[PET-OMat-S (machine-learned potential)] Ta5Cr2 [R-3m]: second-order elastic constant C44 = 61.49 GPa, polycrystalline Poisson's ratio ν (Hill average) = 0.378, polycrystalline longitudinal sound velocity = 4.285 km/s, polycrystalline transverse sound velocity = 1.896 km/s, Debye temperature derived from elastic moduli = 250.8 K
[SevenNet-0 (machine-learned potential)] Li-Lu-Bi compound Li₃LuBi₂ [P-3m1]: second-order elastic constant C44 = 16.81 GPa, polycrystalline Poisson's ratio ν (Hill average) = 0.330, polycrystalline longitudinal sound velocity = 2.935 km/s, polycrystalline transverse sound velocity = 1.477 km/s, Debye temperature derived from elastic moduli = 175.0 K
[HSE06] scandium chromium aluminum oxide (ScCr₂AlO₆) [R3]: second-order elastic constant C44 = 134.1 GPa, maximum local spin moment = 2.624 μB, polycrystalline Poisson's ratio ν (Hill average) = 0.277, polycrystalline longitudinal sound velocity = 9.226 km/s, polycrystalline transverse sound velocity = 5.126 km/s, Debye temperature derived from elastic moduli = 793.8 K
[PET-OMat-S+D3(BJ) (machine-learned potential)] CdS [R-3m]: second-order elastic constant C44 = 4.68 GPa, polycrystalline Poisson's ratio ν (Hill average) = 0.348 [measured: CdS (P63mc): Poisson's ratio = 0.364 (isotropic average of measured elastic constants)]
[MACE-MPA-0 (machine-learned potential)] strontium magnesium oxide (Sr₄MgO₅) [I4/mmm]: second-order elastic constant C44 = 58.64 GPa, polycrystalline Poisson's ratio ν (Hill average) = 0.217, polycrystalline longitudinal sound velocity = 5.953 km/s, polycrystalline transverse sound velocity = 3.580 km/s, Debye temperature derived from elastic moduli = 464.4 K
[SevenNet-0 (machine-learned potential)] Zr₈C₄O [P-4m2]: second-order elastic constant C44 = 45.37 GPa, polycrystalline Poisson's ratio ν (Hill average) = 0.323, polycrystalline longitudinal sound velocity = 6.014 km/s, polycrystalline transverse sound velocity = 3.077 km/s, Debye temperature derived from elastic moduli = 406.7 K
[MACE-MPA-0 (machine-learned potential)] Hf₂CrIr₂CuGa₂ [P-4m2]: second-order elastic constant C44 = 22.41 GPa, polycrystalline Poisson's ratio ν (Hill average) = 0.424, polycrystalline longitudinal sound velocity = 4.057 km/s, polycrystalline transverse sound velocity = 1.474 km/s, Debye temperature derived from elastic moduli = 199.7 K
[PET-MAD-S 1.6 (machine-learned potential)] Au2AsSe [R-3m]: second-order elastic constant C44 = 40.32 GPa, polycrystalline Poisson's ratio ν (Hill average) = 0.409, polycrystalline longitudinal sound velocity = 3.266 km/s, polycrystalline transverse sound velocity = 1.280 km/s, Debye temperature derived from elastic moduli = 159.1 K
[EAM (force field)] Co-Ni-Cu compound Co₇Ni₂Cu [P3m1]: second-order elastic constant C44 = 59.35 GPa, polycrystalline Poisson's ratio ν (Hill average) = 0.329, polycrystalline longitudinal sound velocity = 5.469 km/s, polycrystalline transverse sound velocity = 2.764 km/s, Debye temperature derived from elastic moduli = 412.9 K
[SevenNet-l3i5 (machine-learned potential)] Hf-Au compound HfAu₄ [I4/mmm]: second-order elastic constant C44 = 13.07 GPa, polycrystalline Poisson's ratio ν (Hill average) = 0.455
[rVV10] indium bismuth selenide (InBi₄Se₇) [P-3m1]: second-order elastic constant C44 = 22.00 GPa, polycrystalline Poisson's ratio ν (Hill average) = 0.308
[PET-MAD-S 1.6 (machine-learned potential)] SrGeH₆ [R-3m]: second-order elastic constant C44 = 9.61 GPa, polycrystalline Poisson's ratio ν (Hill average) = 0.279, polycrystalline longitudinal sound velocity = 4.447 km/s, polycrystalline transverse sound velocity = 2.462 km/s, Debye temperature derived from elastic moduli = 372.9 K
[MACE-MPA-0 (machine-learned potential)] Sc₆MnTeSe [P-62m]: second-order elastic constant C44 = 41.55 GPa, polycrystalline Poisson's ratio ν (Hill average) = 0.282, polycrystalline longitudinal sound velocity = 4.656 km/s, polycrystalline transverse sound velocity = 2.565 km/s, Debye temperature derived from elastic moduli = 308.8 K
[PET-OMAD-S (machine-learned potential)] W2GaC [P63/mmc]: second-order elastic constant C44 = 122.8 GPa, polycrystalline Poisson's ratio ν (Hill average) = 0.329, polycrystalline longitudinal sound velocity = 4.657 km/s, polycrystalline transverse sound velocity = 2.352 km/s, Debye temperature derived from elastic moduli = 332.1 K
[PET-OMAD-S (machine-learned potential)] Cu-Ag-Sn compound Cu₃AgSn₅ [I-4m2]: second-order elastic constant C44 = 16.56 GPa, polycrystalline Poisson's ratio ν (Hill average) = 0.370, polycrystalline longitudinal sound velocity = 3.545 km/s, polycrystalline transverse sound velocity = 1.612 km/s, Debye temperature derived from elastic moduli = 197.6 K
[Stillinger-Weber (force field)] wurtzite zinc telluride: second-order elastic constant C44 = 18.49 GPa, polycrystalline Poisson's ratio ν (Hill average) = 0.327, polycrystalline longitudinal sound velocity = 3.719 km/s, polycrystalline transverse sound velocity = 1.887 km/s, Debye temperature derived from elastic moduli = 206.5 K [measured: ZnTe (F-43m): Poisson's ratio = 0.31, longitudinal speed of sound = 3.8 km/s (298 K); ZnTe (zincblende, F-43m): Debye temperature = 223 K (from elastic constants, low-temperature limit)]